* ScGaO3 (R3c): PBE calculated band gap 3.95 eV
* calcium chloride (CaCl2), free-standing 2D crystal, under an in-plane biaxial strain of +1.2%: GLLB-SC calculated band gap 10.11 eV
* BiSbGa2Te6, sheet: LDA calculated band gap 0.34 eV
* Pd-Ni compound PdNi (C2/m, monoclinic): PBE calculated band gap 0.00 eV
* Ge3 O8 Zr1 (Pm, monoclinic): rSCAN calculated band gap 3.60 eV
* C15 ScAl2 (Fd-3m), at 9 GPa: PBEsol calculated band gap 0.00 eV; vs expt.: ScAl2 (C15 (Cu2Mg type), Fd-3m) at ambient pressure: band gap 0 eV (a metal, no gap)
* monoclinic GaAlO3 (C2/m), -0.8% uniaxial strain along [100]: HSEsol calculated band gap 5.18 eV; vs expt.: GaAlO3 (alloy, R-3c): band gap 6.45 eV (film, XPS energy-loss onset)
* indium gallium aluminum phosphide (InGa3Al2P6) (P-4m2, tetragonal), -1% (110) biaxial strain: PBE0@PBE calculated band gap 2.65 eV
* aluminum indium nitride (Al5InN6) (P31m, trigonal), -3% (0001) biaxial strain: HSE06 calculated band gap 4.30 eV
* Rb2ScAgBr6 (Fm-3m), +4.5% biaxial strain in the (111) plane: HSE06 calculated band gap 4.03 eV
* yttrium scandium nitride (YSc4N5) (Immm, orthorhombic), -1.5% (001) biaxial strain: PBE calculated band gap 0.00 eV
* Ga2 S1 Te1 (R-3m, rhombohedral): SCAN calculated band gap 0.00 eV